First-principles data

crystal  symmetry  system  expt.  functional  remark  result
B2 IrAl  -  (110) surface plane, d_slab = 12.7 Å  -  r²SCAN  -  N(E) within ~0.2 eV of EF 0.258 states/eV per atom
CoNiSi4  R-3m  neutral Co-on-Ni antisite, 24-atom cell  -  LDA  -  N(E) within ~0.4 eV of EF 0.225 states/eV per atom
cubic Co₃O₄  Fd3̄m  V_{Co}⁰ (4-fold site), 28-atom supercell  -  MS2  -  calculated largest gap near EF 1.254 eV; calculated HOMO-LUMO energy gap ΔEHL 0.000 eV
monoclinic Sn₃Ge₂SiN₈  Pm  -  -  HSE  -  calculated largest gap near EF 2.277 eV; calculated HOMO-LUMO energy gap ΔEHL 2.277 eV
double perovskite Cs₂AgInBr₆  -  -  optical gap 2.36 eV (powder, diffuse reflectance)  LDA  doubtful  calculated largest gap near EF 0.202 eV
hexagonal AgAl  P6̄m2  (112̄0) surface plane, d_slab = 8.8 Å  -  EAM (force field)  -  surface energy per unit area 1.12 J/m2
tetragonal V₂MnFe  P4/mmm  -  -  GGA-PBEsol  -  unit-cell parameter a 2.839 angstrom; c-axis lattice parameter 5.651 angstrom; density ρ 7.752 g/cc; mean nearest-neighbor separation 2.451 angstrom; separation of the closest pair of atoms 2.447 angstrom
alpha-quartz SiO2  P3121  neutral O vacancy, 27-atom cell, O-rich  -  GGA-PBEsol  -  formation energy E_f 5.40 eV